compound & space group & system & method & remark & volume [Å³ per atom] & expt. \\
\hline
trigonal Al1 As2 In5 P4 & P3m1 & -2% biaxial strain in the (0001) plane & DFT-PBEsol & - & 25 & - \\
PbCuOF & P4/nmm & - & SevenNet-l3i5 (machine-learned potential) & doubtful: it relaxed to a cell whose proportions differ from the given one's by over 8% & 14 & - \\
L10 iron platinum & P4/mmm & - & PET-OMat-S (machine-learned potential) & - & 14 & volume = 13.70 Å³/atom (diffraction) \\
Co2AlSb & Pmn21 & - & DFT-PBE & - & 14 & - \\
cuprite (dicopper oxide) & - & +1.2% biaxial strain in the (111) plane & revPBE+D3 & - & 13 & unstrained Cu2O (Pn-3m): volume = 12.96 Å³/atom (diffraction) \\
Ga3AlSb3As & Amm2 & +2.4% biaxial strain in the (001) plane & DFT (LDA) & - & 27 & - \\
hexagonal Co1 Ni3 & P6₃/mmc & - & EAM (force field) & - & 11 & - \\
orthorhombic Ir2 Nb1 O8 Ti1 & Imm2 & - & DFT (LDA) & - & 11 & - \\
PtNiGeSi & P21/m & - & PET-MAD-S 1.6 (machine-learned potential) & - & 14 & - \\
rhombohedral Ag1 Pt1 Ru3 & R3m & - & DFT (LDA) & - & 14 & - \\
hexagonal C1 Ge3 & P6₃mc & - & GFN1-xTB (tight binding) & - & 19 & - \\
TiSnSe4 & P2/m & - & rVV10 & - & 25 & - \\
tetragonal Nb1 O6 Pb2 Zr1 & P4/mmm & -2.25% uniaxial strain along [001] & MACE-MPA-0 (machine-learned potential) & - & 14 & - \\
rhombohedral ordered Sr₀.₅Ca₀.₅O & R3̄m & at 4 GPa & CHGNet 0.3.0 (machine-learned potential) & - & 15 & - \\
orthorhombic zinc tin trioxide (ZnSnO₃) & Pnma & - & rigid-ion Morse (force field) & - & 11 & - \\
HfZr2TiN4 & Pmm2 & +1% uniaxial strain along [100] & PET-OMat-S (machine-learned potential) & - & 12 & - \\
monoclinic Mo3 Re1 S8 & Pm & +0.8% biaxial strain in the (001) plane & PBE+D3(BJ) & - & 17 & - \\
trigonal Hg1 Pb1 Se2 & P3m1 & - & PBE+D3 & - & 34 & - \\
orthorhombic Pt2 Si3 Ta1 & Pmc2₁ & - & PET-OMat-S (machine-learned potential) & - & 16 & - \\
RuIrSi2 & P21 & - & DFT-PBE & - & 14 & - \\
wurtzite boron monoarsenide & P6₃mc & - & GFN1-xTB (tight binding) & - & 13 & BAs (F-43m): volume = 13.63 Å³/atom (diffraction) \\
monoclinic Cd2 Pb1 Sn1 Te8 Zn4 & Pm & -2.4% biaxial strain in the (010) plane & DFT-PBE & - & 33 & - \\
In2NAs & R3m & - & MACE-MPA-0 (machine-learned potential) & - & 22 & - \\
cubic Ga4 Mg1 O8 Zn1 & F4̄3m & - & SevenNet-0+D3(BJ) (machine-learned potential) & - & 11 & - \\